formula; symmetry; case; method; calculated smallest direct gap [eV]; experiment
YSeH; P-6m2, hexagonal; -; PBE0@PBE; 3.455; -
hexagonal sodium antimonide; -; -; HSE06@PBE; 1.008; band gap = 1.1 eV (hexagonal, Na3As type, n-type)
TiPdSi; F-43m, cubic; -; HSE03; 1.931; -
wurtzite cadmium telluride; P6_3mc, hexagonal; at p = 6 GPa; rev-vdW-DF2; 0.877; CdTe (P63mc): band gap = 1.47 eV (film, UV-Vis absorption)
MgZn2O3; I-4m2, tetragonal; uniaxial strain ∥ [001]: +3%; B3LYP; 3.540; MgZn2O3 (alloy, P63mc): band gap = 3.99 eV (film, optical transmission)
ZB indium phosphide; -; (111)-plane biaxial strain: +1.5%, cell clamped out of plane; DFT-PBEsol; 0.341; unstrained InP (zincblende, F-43m): band gap = 1.41 eV (0 K)
zinc-blende BeS; F-43m; -; GW (G0W0 from PBE); 7.234; -
antifluorite Li2Se; Fm-3m; +2% uniaxial strain along [111], other dimensions held; GW (G0W0 from PBE); 4.964; -
wurtzite beryllium oxide; -; -; revPBE; 7.157; band gap = 10.6 eV
BaMg2Sb2; P-3m1, trigonal; -; GW (G0W0 from PBEsol); 2.170; -
ordered Mg0.5Zn0.5O; P3m1, trigonal; biaxial ε∥ = +2%, (0001) plane; PBE+rVV10L+U; 2.140; Mg0.5Zn0.5O (alloy, P63mc): band gap = 4.5 eV (film)
cristobalite-type boron arsenate; -; biaxial ε∥ = +1.5%, (001) plane; DFT-HSE06; 7.122; -
ordered Ga0.5Al0.5N; R3m, rhombohedral; uniaxial strain ∥ [1-100]: -1%; HSE06@PBE; 3.992; -
RbScS2; R-3m, rhombohedral; -; PW91; 2.482; -
cuprite (cuprous oxide); -; -; DFT-PBEsol; 0.550; band gap = 2.1 eV (298 K)
rutile SnO2; P42/mnm; +3% biaxial strain in the (001) plane; PBE+D3(BJ); 0.564; unstrained SnO2 (rutile, P42/mnm): band gap = 3.8 eV (powder, UV-vis-NIR diffuse reflectance)